Ga3AlAs3Sb (space group R3m, #160) by r2SCAN meta-GGA -> lattice constant a 4.095 Å, lattice parameter c 40.15 Å, calculated density 4.979 g/cc, nearest-neighbor distance averaged over all atoms 2.475 Å, shortest Sb–neighbor distance in the first coordination shell 2.569 Å, distance from antimony to the furthest atom in its first coordination sphere 2.665 Å
AlBN2 (space group Pmn21, #31), (001) in-plane biaxial strain of -1.5% by r2SCAN meta-GGA -> lattice constant a 2.788 Å, b-axis lattice constant 4.941 Å, lattice parameter c 4.562 Å, calculated density 3.478 g/cc, nearest-neighbor distance averaged over all atoms 1.628 Å, shortest N–neighbor distance in the first coordination shell 1.530 Å
praseodymium aluminate (space group R-3c, #167) by DFT (PBEsol) -> lattice constant a 5.314 Å, lattice parameter c 12.85 Å, calculated density 6.846 g/cc, nearest-neighbor distance averaged over all atoms 1.991 Å [experimental value: a = 5.334, c = 12.984 Å (neutron powder diffraction)]
3R-niobium diselenide (space group R3m, #160), -1% [11-20] uniaxial strain by r²SCAN+D3(BJ) -> lattice constant a 3.458 Å, lattice parameter c 19.18 Å, calculated density 6.333 g/cc, nearest-neighbor distance averaged over all atoms 2.592 Å, shortest Se–neighbor distance in the first coordination shell 2.590 Å, distance from selenium to the furthest atom in its first coordination sphere 2.603 Å [experimental value: unstrained NbSe2 (3R, R3m): a = 3.45 Å; unstrained NbSe2 (P63/mmc): density = 6.3 g/cm³]